Computed values

Crystal; Space group; Case; Functional; Remark; Result; measured
Ta-Ni-Al compound Ta4NiAl11; C222; -; LDA; -; "lattice constant a 5.322 Å; lattice constant b 8.483 Å; lattice constant c 10.66 Å; density 7.450 g/cm³; mean distance to the nearest neighbour 2.627 Å"; -
beta-Sn; -; -; LDA; -; volume 26.0 Å³/atom; volume = 27.05 Å³/atom (diffraction)
Mg2CoRhNi4C2; I4/mmm; -; PBEsol; -; formation energy -0.18 eV/atom; -
Ta-Mo compound TaMo; Cmmm; +0.8% isotropic strain within the (001) plane; EAM (force field); -; volume 16.8 Å³/atom; -
lanthanum iron antimonide (LaFe4Sb12); Im-3; +0.75% isotropic strain within the (111) plane; PBEsol; -; volume 22.1 Å³/atom; -
Zn2SnGeO6; R3; -; PBE; -; mean electron effective mass 0.19 m_e; -
InS; P-6m2; +1.5% biaxial strain in the (0001) plane; PBE; -; computed smallest direct gap 0.484 eV; unstrained InS (Pnnm): smallest direct gap = 2.45 eV (single crystal, 290 K, electroreflectance)
Ti2Nb2CN3; Pmmm; +1% uniaxial strain along [010]; PBEsol; -; "density of states within about 0.2 eV of the Fermi level 0.401 states/eV per atom; energy relative to the unstrained cell 1.885 meV/atom; uniaxial stress, positive in tension 6.216 GPa"; -
ReSSe; P-6m2; -; r²SCAN; -; density of states within about 0.2 eV of the Fermi level 0.826 states/eV per atom; -
lanthanum scandium lutetium oxide (LaSc2LuO6); R3; -; PBEsol; doubtful; mean distance from the Lu site to its 6 nearest neighbours 2.246 Å; -
LiAlSn2O6; R3; -; rigid-ion Morse (force field); -; "shear modulus (Hill average) 72.71 GPa; Young's modulus (Hill average) 190.9 GPa; elastic constant C11 315.1 GPa; elastic constant C12 118.6 GPa; elastic constant C13 94.95 GPa; elastic constant C33 287.0 GPa"; -
Mg4S2SeTe; P3m1; -; PBE; -; computed smallest direct gap 1.427 eV; -
Ta-Mo-Co compound TaMoCo2; Cmmm; sheared by +3.6% between the [001] and [100] axes; PBE; doubtful: the k-mesh, or the interpolation on it, may be too coarse; "density of states within about 0.2 eV of the Fermi level 0.969 states/eV per atom; mean Fermi velocity 3.765 10⁵ m/s"; -
cesium rubidium chloride (CsRbCl2); R-3m; -; PBE+D3; -; volume 41.9 Å³/atom; -
Zn3PbSn2P6; P-4m2; -; SevenNet-l3i5 (machine-learned potential); -; lowest optical phonon at the zone centre (negative if imaginary) 44.44 cm⁻¹; -
L10 NiFe; P4/mmm; -; PBE; -; net magnetic moment 1.63 μB/atom; Fe0.5Ni0.5 (alloy, Fm-3m): saturation moment per atom = 1.69 μB (experimental value quoted from Swartzendruber et al.)
cadmium tin oxide (CdSnO2); P4mm; -; rev-vdW-DF2; -; volume 17.4 Å³/atom; -
B6P; R-3m; P = 1.5 GPa; PBE; -; "lattice constant a 5.977 Å; lattice constant c 11.81 Å; density 2.613 g/cm³; mean distance to the nearest neighbour 1.763 Å; shortest distance from B to its first shell of neighbours 1.734 Å; longest distance from B to its first shell of neighbours 1.912 Å"; "B6P (R-3m) at ambient pressure: density = 2.6 g/cm³ (crystal or theoretical maximum density); B6P (rhombohedral, R-3m) at ambient pressure: a = 5.992, c = 11.861 Å (ceramic, hexagonal setting, powder X-ray diffraction)"
Mo4GaSe8; F-43m; -0.5% biaxial strain in the (111) plane; PET-OMat-S (machine-learned potential); -; volume 20.7 Å³/atom; unstrained Mo4GaSe8 (F-43m): volume = 20.20 Å³/atom (100 K, diffraction)
Ni-Au-Sn compound Ni3Au3Sn2; Pmm2; -; LDA; -; density of states within about 0.2 eV of the Fermi level 0.583 states/eV per atom; -
hafnium sulfide (HfS3); -; freestanding sheet, biaxially strained in plane by +1.6%; r²SCAN; -; computed smallest direct gap 1.575 eV; -
HfGeO4; P-4m2; -; PBE; doubtful: the cell is unstable against strain in DFT; "elastic constant C11 238.8 GPa; elastic constant C12 259.6 GPa; elastic constant C13 72.76 GPa; elastic constant C33 179.0 GPa; elastic constant C44 -663.9 GPa"; -
HfW2S3Se3; -; freestanding sheet; SevenNet-0 (machine-learned potential); without LO-TO splitting; highest zone-center phonon frequency 360 cm-1; -
HfF2Br2; Cmmm; -; HSE06@PBE; -; computed band gap 3.95 eV; -
strontium rhodium vanadium oxide (Sr4RhVO8); P4/mmm; -; PBE+U; -; "lattice constant a 3.938 Å; lattice constant c 12.56 Å"; -
LuRu3C; Pm-3m; -; PBEsol; -; computed band gap 0.00 eV; -
Th-Bi compound ThBi2; P4/nmm; P = 4 GPa; PBEsol; -; computed band gap 0.00 eV; -
tungsten molybdenum sulfide (WMoS4); -; freestanding sheet; LDA+SOC; -; ionization energy 5.93 eV; -
3R-MoS2; R3m; -1% isotropic strain within the (0001) plane; HSE06@PBE; -; computed band gap 1.28 eV; -
yttrium scandium aluminum nitride (Y3Sc2AlN6); P3m1; ε_[11-20] = +1.2%, uniaxial; PET-OMat-S (machine-learned potential); -; volume 12.7 Å³/atom; -
Nb8AsP7; C2; ε_[100] = +1%, uniaxial; PBE; -; "lattice constant a 4.805 Å; lattice constant b 11.41 Å; lattice constant c 9.508 Å; density 6.594 g/cm³; mean distance to the nearest neighbour 2.539 Å; shortest distance from As to its first shell of neighbours 2.591 Å"; -
lead oxide (PbO); -; freestanding sheet, biaxially strained in plane by +1%; PBE; -; lowest optical phonon at the zone centre (negative if imaginary) 75.08 cm⁻¹; -